Simulation summary

[r²SCAN] tetragonal CsAuCl3 perovskite: V/N = 30.6 Å³ per atom; vs observed: volume = 30.49 Å³/atom (diffraction)
[r²SCAN] hexagonal MnIn2GaO6 in #187: net spin moment = 0.00 μ_B/atom
[r2SCAN+rVV10] tetragonal Sr3Zn2O4I2 in #139: bulk elastic modulus = 46 GPa
[r2SCAN+U] tetragonal MgMn2SeF4 in #115: calculated electronic band gap = 3.10 eV